{"compound": "monoclinic GeMoO2(PO4)", "space_group": "P2_1/c", "method": "r2SCAN+U+rVV10", "net spin moment [μB/atom]": 0.00}
{"compound": "rhombohedral ordered Rb0.25K0.75Cu3Se2", "space_group": "R-3m", "method": "DFT-r2SCAN", "net spin moment [μB/atom]": 0.00}
{"compound": "rhombohedral Gd6Y6Al16Si3O48", "space_group": "R3", "method": "DFT-HSE06", "computed band gap [eV]": 5.38}
{"compound": "orthorhombic magnesium scandium oxide (Mg2Sc2O5)", "space_group": "Pbam", "method": "DFT-r2SCAN", "atomic volume [Å³ per atom]": 10.4}
{"compound": "TiO", "space_group": "P-62m", "method": "DFT-r2SCAN", "shear modulus G [GPa]": 145, "Young's modulus [GPa]": 360}
{"compound": "cubic Y2O3", "space_group": "Ia-3", "method": "DFT-r2SCAN", "atomic volume [Å³ per atom]": 14.9, "experiment": "volume 14.90 Å³/atom (295 K, diffraction)"}
{"compound": "tetragonal thallium gold sulfide (TlAuS2)", "space_group": "P4_2/m", "method": "HSE06+D3", "net spin moment [μB/atom]": 0.00}
{"compound": "Sm3Y2Pt2Bi", "space_group": "I-42m", "system": "interstitial H", "method": "DFT-r2SCAN", "remark": "4f moments left out", "Eb of one added H atom [eV]": 1.11, "relaxation volume of one H interstitial [Å3]": 0.8, "H-induced change in net cell magnetic moment (one atom added) [Bohr magnetons]": 0.00}
{"compound": "triclinic V2O5·3H2O", "space_group": "P1", "method": "r2SCAN+rVV10", "E_form [eV atom⁻¹]": -1.65}
{"compound": "tetragonal hafnium tantalum boride (HfTa2B2)", "space_group": "P4_2/mnm", "method": "DFT-r2SCAN", "crystal density [g cm⁻³]": 14.20, "energy relative to competing phases [meV per atom]": 58, "cohesive energy [eV atom⁻¹]": 7.58, "electronic DOS g(EF) [per eV per atom]": 0.41}
{"compound": "rhombohedral titanium phosphide (Ti2P3)", "space_group": "R-3m", "method": "DFT-r2SCAN", "computed band gap [eV]": 0.00}
{"compound": "indium vanadate-III", "method": "r2SCAN+U", "compression modulus [GPa]": 87, "experiment": "bulk modulus 69 GPa (CrVO4-type)"}